Computed values

DFT (PBEsol) gives ThIr5 (space group P6/mmm) a ρ of 19.05 g/cm³, a ⟨dNN⟩ of 2.706 Å, a unit-cell parameter a of 5.272 Å, a c lattice constant of 4.321 Å and a mean first-shell distance at the Ir site of 2.640 Å. In the lab, it shows a = 5.335, c = 4.286 Å (diffraction).

DFT (PBEsol) predicts that La3TiAl2O9 (space group P4/mmm) has a ρ of 6.567 g/cm³, a ⟨dNN⟩ of 2.048 Å, a unit-cell parameter a of 3.822 Å, a c lattice constant of 11.47 Å and an average of the 6 shortest interatomic distances from the Ti site of 1.943 Å.

DFT (PBEsol) predicts that HgInS2 (space group P6_3/mmc) has a ρ of 7.488 g/cm³, a ⟨dNN⟩ of 2.712 Å, a unit-cell parameter a of 3.806 Å, a c lattice constant of 13.41 Å and an average of the 6 shortest interatomic distances from the Hg site of 2.881 Å.

DFT (PBEsol) gives MgSnO3 (space group C2/m) a ρ of 5.367 g/cm³, a ⟨dNN⟩ of 2.005 Å, a unit-cell parameter a of 11.48 Å, a b lattice parameter of 3.176 Å, a c lattice constant of 6.801 Å and a lattice angle β of the conventional cell of 107.6 °.

DFT (PBEsol) gives BaB2ZrO6 (space group R-3) a ρ of 4.428 g/cm³, a ⟨dNN⟩ of 1.587 Å, a unit-cell parameter a of 5.170 Å, a c lattice constant of 16.82 Å and an average of the 6 shortest interatomic distances from the Zr site of 2.074 Å.

DFT (PBE) gives GaAl5P6 (space group P3m1) a ρ of 2.590 g/cm³, a ⟨dNN⟩ of 2.383 Å, a unit-cell parameter a of 3.894 Å, a c lattice constant of 19.06 Å and an average of the 4 shortest interatomic distances from the P site of 2.384 Å.

DFT (PBEsol) gives stannic oxide (SnO2) (space group P6_322) a ρ of 3.479 g/cm³, a ⟨dNN⟩ of 1.933 Å, a unit-cell parameter a of 5.678 Å, a c lattice constant of 10.30 Å and an average of the 4 shortest interatomic distances from the Sn site of 1.941 Å. In the lab, SnO2 (cassiterite, P42/mnm) shows a density of 6.99 g/cm³ (pure material).

DFT (PBE) gives tungsten triselenide (WSe3) (space group P4/ncc) a ρ of 5.325 g/cm³, a ⟨dNN⟩ of 2.366 Å, a unit-cell parameter a of 6.240 Å and a mean first-shell distance at the Se site of 2.432 Å.

DFT (PBEsol) predicts that silicon carbide (SiC) (space group P3m1) has a ρ of 3.221 g/cm³, a ⟨dNN⟩ of 1.803 Å, a unit-cell parameter a of 2.724 Å, a c lattice constant of 9.648 Å and an average of the 4 shortest interatomic distances from the C site of 1.690 Å. When SiC (hexagonal, P63mc) is measured, the density is 3.2 g/cm³ (300 K).

r²SCAN+D3(BJ) predicts that antimony triselenide (Sb2Se3) (space group C2/m) has a ρ of 5.707 g/cm³, a ⟨dNN⟩ of 2.625 Å, a unit-cell parameter a of 14.65 Å, a b lattice parameter of 3.954 Å, a c lattice constant of 9.712 Å and a lattice angle β of the conventional cell of 96.16 °. When Sb2Se3 (orthorhombic, Pnma) is measured, the density is 5.81 g/cm³ (298 K).

DFT (PBEsol) predicts that rock-salt tin(II) sulfide has a ρ of 5.281 g/cm³, a ⟨dNN⟩ of 2.873 Å, a unit-cell parameter a of 5.745 Å and an average of the 6 shortest interatomic distances from the S site of 2.873 Å. In the lab, it shows a = 5.8 Å (diffraction). In the lab, SnS (herzenbergite, Pnma) shows a density of 5.22 g/cm³.

DFT (LDA) gives BaSn2Bi2 (space group P-3m1) a ρ of 7.562 g/cm³, a ⟨dNN⟩ of 3.153 Å, a unit-cell parameter a of 5.432 Å, a c lattice constant of 6.812 Å and an average of the 4 shortest interatomic distances from the Sn site of 3.115 Å.

DFT (PBEsol) gives Lu3Sb5O12 (space group I-43m) a ρ of 7.359 g/cm³, a ⟨dNN⟩ of 2.027 Å, a unit-cell parameter a of 10.62 Å and an average of the 4 shortest interatomic distances from the Lu site of 2.195 Å.

DFT (PBEsol) gives ordered Mg0.5Zn0.5O (space group C2/c) a ρ of 5.300 g/cm³, a ⟨dNN⟩ of 2.108 Å, a unit-cell parameter a of 10.39 Å, a b lattice parameter of 5.989 Å, a c lattice constant of 5.198 Å and a lattice angle β of the conventional cell of 109.5 °.

DFT (PBEsol) predicts that PbH4 (space group Cmcm) has a ρ of 6.208 g/cm³, a ⟨dNN⟩ of 1.124 Å, a unit-cell parameter a of 4.263 Å, a b lattice parameter of 11.17 Å, a c lattice constant of 4.747 Å and an average of the 3 shortest interatomic distances from the Pb site of 2.690 Å.

DFT (PBEsol) gives zinc telluride (ZnTe) (space group P6_3mc) a ρ of 5.732 g/cm³, a ⟨dNN⟩ of 2.626 Å, a unit-cell parameter a of 4.288 Å, a c lattice constant of 14.05 Å and an average of the 4 shortest interatomic distances from the Te site of 2.628 Å. In the lab, ZnTe (cubic, F-43m) shows a density of 5.72 g/cm³ (298 K).

DFT (PBE) gives ordered NiGe0.5Si0.5 (space group P2_1) a ρ of 7.275 g/cm³, a ⟨dNN⟩ of 2.376 Å, a unit-cell parameter a of 4.652 Å, a b lattice parameter of 4.554 Å, a c lattice constant of 4.703 Å and a lattice angle β of the conventional cell of 91.97 °.

DFT (PBEsol) gives Li4SnSiAs4 (space group Amm2) a ρ of 3.821 g/cm³, a ⟨dNN⟩ of 2.546 Å, a unit-cell parameter a of 11.26 Å, a b lattice parameter of 3.442 Å and a mean first-shell distance at the As site of 2.575 Å.

DFT (PBEsol) predicts that PdPtNi6Si8 (space group Pm) has a ρ of 7.254 g/cm³, a ⟨dNN⟩ of 2.294 Å, a unit-cell parameter a of 5.255 Å, a b lattice parameter of 3.366 Å, a c lattice constant of 11.37 Å and a lattice angle β of the conventional cell of 90.00 °.

DFT (LDA) predicts that In2CO (space group P-6m2) has a ρ of 7.196 g/cm³, a ⟨dNN⟩ of 2.210 Å, a unit-cell parameter a of 3.828 Å, a c lattice constant of 4.686 Å and an average of the 5 shortest interatomic distances from the In site of 2.263 Å.

DFT (PBEsol) gives MgCo2O3 (space group Cmc2_1) a ρ of 4.805 g/cm³, a ⟨dNN⟩ of 1.899 Å, a unit-cell parameter a of 3.187 Å, a b lattice parameter of 16.18 Å, a c lattice constant of 5.100 Å and an average of the 4 shortest interatomic distances from the Co site of 1.949 Å.

DFT (PBEsol) gives LiCaHSnO4 (space group P2_1) a ρ of 3.881 g/cm³, a ⟨dNN⟩ of 1.708 Å, a unit-cell parameter a of 5.498 Å, a b lattice parameter of 6.826 Å, a c lattice constant of 5.586 Å and a lattice angle β of the conventional cell of 109.6 °.

DFT (PBEsol) predicts that IrPd2NiSi2 (space group P3m1) has a ρ of 10.45 g/cm³, a ⟨dNN⟩ of 2.389 Å, a unit-cell parameter a of 3.966 Å, a c lattice constant of 6.068 Å and an average of the 11 shortest interatomic distances from the Ir site of 2.708 Å.

DFT (PBE) predicts that MgCu2Zn3O6 (space group R3) has a ρ of 5.020 g/cm³, a ⟨dNN⟩ of 1.982 Å, a unit-cell parameter a of 5.647 Å, a c lattice constant of 15.93 Å and an average of the 4 shortest interatomic distances from the Cu site of 1.995 Å.